Computed values

- FeNiAs₄ (R-3m), germanium dopant on an arsenic site (GeAs) (4-fold site), 1 out of 16: PET-OMat-S (machine-learned potential) substitution energy E_sub 0.00 eV
- wurtzite zinc selenide(10-10) surface, 13.8 Å thick film: PBEsol+D3(BJ) theoretical minimum direct energy gap 1.566 eV; vs measured: bulk ZnSe (wurtzite, P63mc): band gap = 2.83 eV (300 K, direct)
- HfMoSi (Pnma): MS2 near-Fermi-level density of states (DOS, window half-width ≈ 0.4 eV) 0.407 states/eV per atom
- BaSeS(010) surface (Cc), 9.6 Å thick film: DFT-PBEsol average nearest-neighbor distance 2.527 Å, slab thickness between the outermost nuclei 7.739 Å, shortest interatomic contact 2.230 Å
- cesium silver indium chloride double perovskite: RPBE mean atomic volume 32.1 Å^3/atom; vs measured: volume = 28.68 Å³/atom (213 K, diffraction)
- Sc₄AlN₅ (C2/m): DFT-PBE length of lattice vector a 10.40 Å, lattice parameter b 3.139 Å, lattice parameter c 7.692 Å
- ZrSnS₂Se₂ (Pm), neutral selenium vacancy (VSe) (next to 2 Sn and 1 Zr), 24-site supercell, all Δμ = 0 relative to the elemental phases: PBE+D3(BJ) defect formation enthalpy ΔHf 0.95 eV
- Cu₂BiSbS₄ (Pmn2₁): DFT-PBE (remark: doubtful: it includes the strain energy of another functional's geometry) E_f -0.25 eV/atom
- BiSbSeTe2 (R3m): PET-OMat-S+D3(BJ) (machine-learned potential) (remark: without LO-TO splitting) highest optical phonon frequency at Γ 169 cm-1
- YCo₃NiB (P6/mmm): TPSS (remark: doubtful: it includes the strain energy of another functional's geometry) E_f -0.31 eV/atom
- RhCo(11-20) surface (R-3m), 7.8 Å thick film: MACE-MPA-0 (machine-learned potential) specific surface energy 2.27 J m-2
- Fe₃Co (Cmmm): DFT-PBE mean atomic volume 11.6 Å^3/atom
- Ti₂CN (P4/mmm): DFT-PBEsol length of lattice vector a 3.003 Å, lattice parameter c 4.249 Å, density 5.276 g/cm^3, average nearest-neighbor distance 2.124 Å, shortest interatomic contact 2.124 Å
- IrPtSi₂ (P2₁/m): optB88-vdW (remark: doubtful: it includes the strain energy of another functional's geometry) E_f -0.63 eV/atom
- Fe2CoPt (Immm), (010) surface, 8.5 Å film: DFT (LDA) electron work function 5.41 eV
- In₄SbP₃ (P-43m), nitrogen dopant on a phosphorus site (NP), 1 out of 12: DFT (r2SCAN) (remark: doubtful: the k-points may have missed a band edge, or a crossing of bands) theoretical E_gap (HOMO-LUMO) 0.029 eV
- WFe2Al (Fm-3m), (110) surface, 8.3 Å film: vdW-DF (remark: not the ground state) near-Fermi-level density of states (DOS, window half-width ≈ 0.2 eV) 0.755 states/eV per atom, spin polarization near the Fermi level -41.44 %, max. atomic spin moment ms 1.307 Bohr magnetons
- Hf₄Se₄Te₃S (P3m1), ultrathin sheet, 1 monolayer: PBE+D3(BJ) E_f -1.07 eV/atom
- Sn₃Ge₃N₈ (R3), carbon dopant on a nitrogen site (CN) (next to 3 Ge), 1 out of 16: DFT-PBEsol length of lattice vector a 10.15 Å, lattice parameter c 6.200 Å, avg. dopant–NN distance (3 neighbors) 1.996 Å, change in average atomic volume 1.170 %
- beta-silicon nitride(0001) surface, 5.9 Å thick film: PET-MAD-S 1.6 (machine-learned potential) specific surface energy 2.89 J m-2; vs measured: Si3N4 (phase not stated): mean surface energy = 1.8 J/m² (clean powder)
- SnHfSi₂O₈ (Imm2): DFT-PBE density 6.394 g/cm^3, average nearest-neighbor distance 1.822 Å, length of lattice vector a 6.430 Å, lattice parameter b 6.502 Å, lattice parameter c 5.980 Å, mean nearest-neighbour (NN) distance of silicon for a coordination number of 4 1.786 Å
- In₂PSb (R3m), carbon dopant on a phosphorus site (CP), doped with 14.3% carbon: DFT-PBE near-Fermi-level density of states (DOS, window half-width ≈ 0.4 eV) 0.140 states/eV per atom
- TiVO₄(100) surface (Cmmm), 6.4 Å thick film: DFT (r2SCAN) theoretical bandgap energy 0.56 eV
- CuGaS₂ (copper gallium sulfide) (P4/mmm): DFT-PBEsol mean atomic volume 15.4 Å^3/atom; vs measured: CuGaS2 (I-42d): volume = 18.75 Å³/atom (diffraction)